{"compound": "FLi", "space_group": "Fm-3m, no. 225", "method": "r²SCAN", "calculated E_gap [eV]": 10.3, "expt.": "band gap 14.2 eV (single crystal, direct)"}
{"compound": "YZnAsO", "space_group": "R-3m", "method": "HSE06", "calculated E_gap [eV]": 1.5, "expt.": "YZnAsO (P4/nmm): band gap 1.9 eV (optical)"}
{"compound": "OPYZn", "space_group": "R-3m, no. 166", "method": "HSE06", "calculated E_gap [eV]": 1.6}
{"compound": "OsPTi", "space_group": "P-62m, no. 189", "method": "r²SCAN", "calculated E_gap [eV]": 0.0, "expt.": "band gap 0 eV (C22 (Fe2P type), a metal, no gap)"}